First-principles data

With r2SCAN+D4, we obtain for monoclinic (PCl3)(BrCl) in Cm, monoclinic a volume of 29.9 A^3/atom.
With r²SCAN, we obtain for cubic KLiGeF6 in F-43m, cubic an enthalpy of formation of -2.96 eV atom⁻¹.
Calculations on orthorhombic RbAgHfTe3 in Cmcm, orthorhombic with HSE06 yield a theoretical bandgap energy of 0.37 eV.
With r2SCAN+U, we obtain for monoclinic Li2Ni3CoO8 in Cm, monoclinic an enthalpy of formation of -1.18 eV atom⁻¹.
Calculations on PbEuSe2 in P4/mmm with r²SCAN yield a theoretical bandgap energy of 0.00 eV.
Calculations on EuIrAl2 in Cmcm with r²SCAN yield a theoretical bandgap energy of 0.00 eV.
Calculations on CsICl2 in Pnnm with HSE06 yield a theoretical direct band gap of 3.56 eV.
Calculations on Ni3TeO6 in P1 with r2SCAN+U yield a volume of 10.6 A^3/atom. Experiment gives Ni3TeO6 (R3) a volume of 10.37 Å³/atom (292 K, diffraction).